At the DFT-PBEsol level, ZrNi2Si2 (I4/mmm) shows an elastic constant C33 of 293.8 GPa, an elastic constant C44 of 103.7 GPa, a Poisson's ratio (Voigt–Reuss–Hill average) of 0.295, a longitudinal wave speed c_L in a polycrystal of 6.799 km s⁻¹, a speed of sound (shear waves, polycrystal) of 3.668 km s⁻¹ and an elastic Debye temperature θ_D of 513.0 K.
According to DFT-PBEsol, PtSc (#166) has an elastic constant C33 of 231.8 GPa, an elastic constant C44 of 38.39 GPa, a max. Γ phonon freq. (computed cell) of 232.4 cm^-1, a Poisson's ratio (Voigt–Reuss–Hill average) of 0.367, a longitudinal wave speed c_L in a polycrystal of 4.284 km s⁻¹ and a speed of sound (shear waves, polycrystal) of 1.962 km s⁻¹.
At the DFT-PBEsol level, GaInP2 (#156) (uniaxial [0001] strain of +1.2%) shows an elastic constant C33 of 155.2 GPa, an elastic constant C44 of 32.27 GPa, a strain energy of 1.361 meV/atom, a uniaxial normal stress (compression negative) of 1.713 GPa, a Poisson's ratio (Voigt–Reuss–Hill average) of 0.266 and a longitudinal wave speed c_L in a polycrystal of 5.247 km s⁻¹.
At the DFT-PBEsol level, O3-NaRhO2 (R-3m) shows an elastic constant C33 of 162.1 GPa, an elastic constant C44 of 56.59 GPa, a Poisson's ratio (Voigt–Reuss–Hill average) of 0.269, a longitudinal wave speed c_L in a polycrystal of 6.020 km s⁻¹, a speed of sound (shear waves, polycrystal) of 3.382 km s⁻¹ and an elastic Debye temperature θ_D of 508.4 K.
In experiments on unstrained Si (Fd-3m), the Poisson's ratio is 0.279. In experiments on unstrained Si (cubic, Fd-3m), the longitudinal speed of sound is 8.98 km/s (0 K). At the DFT-PBEsol level, hexagonal diamond Si (#194) (+1% equibiaxial strain in (0001)) shows an elastic constant C33 of 205.1 GPa, an elastic constant C44 of 47.30 GPa, a strain energy of 2.770 meV/atom, a ⟨σ_∥⟩ (tension positive) of 2.190 GPa, a Poisson's ratio (Voigt–Reuss–Hill average) of 0.220 and a longitudinal wave speed c_L in a polycrystal of 8.547 km s⁻¹.
At the DFT-PBEsol level, NiCuAl3 (P3m1) shows an elastic constant C33 of 294.2 GPa, an elastic constant C44 of 87.04 GPa, an intraband plasma frequency ω_p (isotropic average) of 5.679 eV, an unscreened plasma energy in the basal plane of 5.976 eV, a Drude ħω_p (c-axis component) of 5.034 eV and a ρ × λ (directional average) of 14.32 10⁻¹⁶ Ω m².
According to DFT-PBEsol, CdP2O6 (#162) has an elastic constant C33 of 220.7 GPa, an elastic constant C44 of 51.59 GPa, a Poisson's ratio (Voigt–Reuss–Hill average) of 0.286, a longitudinal wave speed c_L in a polycrystal of 7.655 km s⁻¹, a speed of sound (shear waves, polycrystal) of 4.193 km s⁻¹ and an elastic Debye temperature θ_D of 651.2 K.
According to DFT-PBEsol, ZnKAs (#194) has an elastic constant C33 of 42.16 GPa, an elastic constant C44 of 15.38 GPa, a Poisson's ratio (Voigt–Reuss–Hill average) of 0.214, a longitudinal wave speed c_L in a polycrystal of 4.227 km s⁻¹, a speed of sound (shear waves, polycrystal) of 2.549 km s⁻¹ and an elastic Debye temperature θ_D of 283.8 K.
At the DFT-PBEsol level, NbTa2CN2 (#156) shows an elastic constant C33 of 834.5 GPa, an elastic constant C44 of 190.3 GPa, an intraband plasma frequency ω_p (isotropic average) of 3.953 eV, an unscreened plasma energy in the basal plane of 4.731 eV, a Drude ħω_p (c-axis component) of 1.458 eV and a ρ × λ (directional average) of 13.77 10⁻¹⁶ Ω m².
According to DFT (LDA), AlH3 (R-3c) has an elastic constant C33 of 129.7 GPa, an elastic constant C44 of 60.47 GPa, a Poisson's ratio (Voigt–Reuss–Hill average) of 0.075, a longitudinal wave speed c_L in a polycrystal of 8.242 km s⁻¹, a speed of sound (shear waves, polycrystal) of 5.585 km s⁻¹ and an elastic Debye temperature θ_D of 915.7 K.
In the lab, GeO2 (P42/mnm) shows a C33 of 599.4 GPa (single crystal, ultrasonics), a C44 of 161.5 GPa (single crystal, ultrasonics), a Poisson's ratio of 0.256 (rutile, 293 K, Hill average of single-crystal elastic constants, ultrasonic pulse), a longitudinal speed of sound of 8.56 km/s (rutile, 293 K, Hill average of single-crystal elastic constants, ultrasonic pulse), a transverse speed of sound of 4.9 km/s (rutile, 298 K) and a Debye temperature of 870 K (tetragonal). According to DFT-PBEsol, rutile GeO2 (#136) has an elastic constant C33 of 534.6 GPa, an elastic constant C44 of 140.9 GPa, a Poisson's ratio (Voigt–Reuss–Hill average) of 0.260, a longitudinal wave speed c_L in a polycrystal of 8.112 km s⁻¹, a speed of sound (shear waves, polycrystal) of 4.622 km s⁻¹ and an elastic Debye temperature θ_D of 723.7 K.
According to DFT-PBEsol, Al5CuMoW (#123) has an elastic constant C33 of 318.3 GPa, an elastic constant C44 of 111.4 GPa, a Poisson's ratio (Voigt–Reuss–Hill average) of 0.221, a longitudinal wave speed c_L in a polycrystal of 6.658 km s⁻¹, a speed of sound (shear waves, polycrystal) of 3.983 km s⁻¹ and an elastic Debye temperature θ_D of 539.4 K.
At the DFT-PBEsol level, ScGaN2 (P3m1) (-2% biaxial strain in the (0001) plane) shows an elastic constant C33 of 243.7 GPa, an elastic constant C44 of 40.98 GPa, a strain energy of 8.383 meV/atom, a ⟨σ_∥⟩ (tension positive) of -5.151 GPa, a Poisson's ratio (Voigt–Reuss–Hill average) of 0.352 and a longitudinal wave speed c_L in a polycrystal of 7.254 km s⁻¹.
According to DFT-r2SCAN, NbTa3C4 (#139) has an elastic constant C33 of 739.6 GPa, an elastic constant C44 of 190.8 GPa, a Poisson's ratio (Voigt–Reuss–Hill average) of 0.218, a longitudinal wave speed c_L in a polycrystal of 7.100 km s⁻¹, a speed of sound (shear waves, polycrystal) of 4.265 km s⁻¹ and an elastic Debye temperature θ_D of 628.8 K.
Experimentally, unstrained GaN (P63mc) has a longitudinal speed of sound of 7.799 km/s (single crystal, average of measured single-crystal elastic constants) and a transverse speed of sound of 4.444 km/s (single crystal, average of measured single-crystal elastic constants). Experimentally, unstrained GaN (wurtzite, P63mc) has a C33 of 379 GPa, a C44 of 101 GPa and a Poisson's ratio of 0.23. At the DFT-PBEsol level, GaN (-1% equibiaxial strain in (0001)) shows an elastic constant C33 of 404.7 GPa, an elastic constant C44 of 89.36 GPa, a strain energy of 3.710 meV/atom, a Poisson's ratio (Voigt–Reuss–Hill average) of 0.275, a longitudinal wave speed c_L in a polycrystal of 7.467 km s⁻¹ and a speed of sound (shear waves, polycrystal) of 4.162 km s⁻¹.
As measured, BN (P63mc) has a longitudinal speed of sound of 16000 m/s (wurtzite, orientational average, inelastic X-ray scattering) and a transverse speed of sound of 11450 m/s (wurtzite, orientational average, inelastic X-ray scattering). As measured, BN (cubic, F-43m) has a Poisson's ratio of 0.12. At the DFT-PBEsol level, wurtzite BN shows an elastic constant C33 of 1052 GPa, an elastic constant C44 of 333.1 GPa, a max. Γ phonon freq. (computed cell) of 1117 cm^-1, a Poisson's ratio (Voigt–Reuss–Hill average) of 0.123, a longitudinal wave speed c_L in a polycrystal of 16.09 km s⁻¹ and a speed of sound (shear waves, polycrystal) of 10.55 km s⁻¹.
According to DFT-PBEsol, Ti2VCN2 (I4mm) has an elastic constant C33 of 638.2 GPa, an elastic constant C44 of 182.4 GPa, an intraband plasma frequency ω_p (isotropic average) of 5.562 eV, an unscreened plasma energy in the basal plane of 6.371 eV, a Drude ħω_p (c-axis component) of 3.409 eV and a ρ × λ (directional average) of 8.001 10⁻¹⁶ Ω m².
At the DFT-PBEsol level, Rh2CaP2 (#139) shows an elastic constant C33 of 260.1 GPa, an elastic constant C44 of 79.87 GPa, a Poisson's ratio (Voigt–Reuss–Hill average) of 0.275, a longitudinal wave speed c_L in a polycrystal of 6.210 km s⁻¹, a speed of sound (shear waves, polycrystal) of 3.460 km s⁻¹ and an elastic Debye temperature θ_D of 462.0 K.
At the DFT-PBEsol level, AlB2N3 (#119) (-0.8% equibiaxial strain in (001)) shows an elastic constant C33 of 634.1 GPa, an elastic constant C44 of 238.0 GPa, a strain energy of 1.869 meV/atom, a ⟨σ_∥⟩ (tension positive) of -5.050 GPa, a Poisson's ratio (Voigt–Reuss–Hill average) of 0.213 and a longitudinal wave speed c_L in a polycrystal of 13.26 km s⁻¹.
According to DFT-PBEsol, KO3Cl phase II (R3m) has an elastic constant C33 of 14.35 GPa, an elastic constant C44 of 12.71 GPa, a Poisson's ratio (Voigt–Reuss–Hill average) of 0.232, a longitudinal wave speed c_L in a polycrystal of 3.505 km s⁻¹, a speed of sound (shear waves, polycrystal) of 2.070 km s⁻¹ and an elastic Debye temperature θ_D of 269.6 K.
According to DFT-r2SCAN, RbO3Cl (#160) has an elastic constant C33 of 24.17 GPa, an elastic constant C44 of 13.62 GPa, a Poisson's ratio (Voigt–Reuss–Hill average) of 0.260, a longitudinal wave speed c_L in a polycrystal of 3.405 km s⁻¹, a speed of sound (shear waves, polycrystal) of 1.939 km s⁻¹ and an elastic Debye temperature θ_D of 249.0 K.
Experiment gives LaAgSb2 (layered tetragonal Sb-square-net structure, P4/nmm) at ambient pressure a Debye temperature of 260 K (single crystal, calorimetric, relaxation calorimetry). At the DFT-PBEsol level, LaAgSb2 (P4/nmm) (at 8 GPa) shows an elastic constant C33 of 115.1 GPa, an elastic constant C44 of 56.27 GPa, a Poisson's ratio (Voigt–Reuss–Hill average) of 0.301, a longitudinal wave speed c_L in a polycrystal of 4.382 km s⁻¹, a speed of sound (shear waves, polycrystal) of 2.338 km s⁻¹ and an elastic Debye temperature θ_D of 272.5 K.
According to DFT-PBEsol, AlBN2 (P-4m2) has an elastic constant C33 of 515.7 GPa, an elastic constant C44 of 212.2 GPa, a Poisson's ratio (Voigt–Reuss–Hill average) of 0.227, a Vickers hardness (empirical model) of 26.92 GPa, a longitudinal wave speed c_L in a polycrystal of 12.21 km s⁻¹ and a speed of sound (shear waves, polycrystal) of 7.256 km s⁻¹.
According to DFT-PBEsol, CuAu-ordered GaAlAs2 (P-4m2) (-1.2% uniaxial strain along [001]) has an elastic constant C33 of 106.1 GPa, an elastic constant C44 of 53.36 GPa, a strain energy of 0.766 meV/atom, a uniaxial normal stress (compression negative) of -0.877 GPa, a Poisson's ratio (Voigt–Reuss–Hill average) of 0.260 and a longitudinal wave speed c_L in a polycrystal of 5.302 km s⁻¹.
Measurements on BP (F-43m) at ambient pressure find a Poisson's ratio of 0.19 and a Debye temperature of 985 K. At the DFT-PBEsol level, wurtzite BP (#186) (external pressure of 4 GPa) shows an elastic constant C33 of 492.8 GPa, an elastic constant C44 of 136.2 GPa, a Poisson's ratio (Voigt–Reuss–Hill average) of 0.150, a longitudinal wave speed c_L in a polycrystal of 11.54 km s⁻¹, a speed of sound (shear waves, polycrystal) of 7.405 km s⁻¹ and an elastic Debye temperature θ_D of 1079 K.
At the DFT-PBEsol level, AlHf3B8 (#191) shows an elastic constant C33 of 431.6 GPa, an elastic constant C44 of 211.4 GPa, a max. Γ phonon freq. (computed cell) of 892.6 cm^-1, an enthalpy of mixing ΔH_mix from the P6/mmm end members HfB2 and AlB2 of 55.60 meV/atom, a Poisson's ratio (Voigt–Reuss–Hill average) of 0.167 and a longitudinal wave speed c_L in a polycrystal of 7.483 km s⁻¹.
At the DFT (LDA) level, AlScN2 (#166) shows an elastic constant C33 of 535.1 GPa, an elastic constant C44 of 154.5 GPa, a Poisson's ratio (Voigt–Reuss–Hill average) of 0.219, a longitudinal wave speed c_L in a polycrystal of 10.45 km s⁻¹, a speed of sound (shear waves, polycrystal) of 6.267 km s⁻¹ and an elastic Debye temperature θ_D of 975.0 K.
Measurements on ZnS (P63mc) find a C33 of 140.8 GPa, a C44 of 28.6 GPa and a Poisson's ratio of 0.31 (single crystal). Measurements on ZnS (F-43m) find a transverse speed of sound of 2.78 km/s (from the shear modulus and density) and a Debye temperature of 339 K (calorimetric, low-temperature heat capacity). Measurements on ZnS (sphalerite, F-43m) find a longitudinal speed of sound of 5.38 km/s (isotropic polycrystalline average). According to WC, wurtzite ZnS has an elastic constant C33 of 166.3 GPa, an elastic constant C44 of 28.77 GPa, a Poisson's ratio (Voigt–Reuss–Hill average) of 0.342, a longitudinal wave speed c_L in a polycrystal of 5.683 km s⁻¹, a speed of sound (shear waves, polycrystal) of 2.785 km s⁻¹ and an elastic Debye temperature θ_D of 348.0 K.
At the DFT-PBEsol level, Al2CuPt (#187) shows an elastic constant C33 of 281.4 GPa, an elastic constant C44 of 62.36 GPa, a Poisson's ratio (Voigt–Reuss–Hill average) of 0.343, a longitudinal wave speed c_L in a polycrystal of 4.870 km s⁻¹, a speed of sound (shear waves, polycrystal) of 2.382 km s⁻¹ and an elastic Debye temperature θ_D of 328.9 K.
At the DFT-PBEsol level, Ti2Ni3S2 (#166) shows an elastic constant C33 of 287.2 GPa, an elastic constant C44 of 67.70 GPa, a Poisson's ratio (Voigt–Reuss–Hill average) of 0.322, a longitudinal wave speed c_L in a polycrystal of 6.128 km s⁻¹, a speed of sound (shear waves, polycrystal) of 3.141 km s⁻¹ and an elastic Debye temperature θ_D of 445.2 K.
According to DFT (LDA), Ti2VC3 (I4/mmm) has an elastic constant C33 of 647.4 GPa, an elastic constant C44 of 194.7 GPa, a Poisson's ratio (Voigt–Reuss–Hill average) of 0.214, a longitudinal wave speed c_L in a polycrystal of 10.37 km s⁻¹, a speed of sound (shear waves, polycrystal) of 6.253 km s⁻¹ and an elastic Debye temperature θ_D of 979.6 K.
According to DFT-PBEsol, KScO2 (R-3m) has an elastic constant C33 of 205.2 GPa, an elastic constant C44 of 47.79 GPa, a Poisson's ratio (Voigt–Reuss–Hill average) of 0.240, a longitudinal wave speed c_L in a polycrystal of 7.412 km s⁻¹, a speed of sound (shear waves, polycrystal) of 4.332 km s⁻¹ and an elastic Debye temperature θ_D of 600.7 K.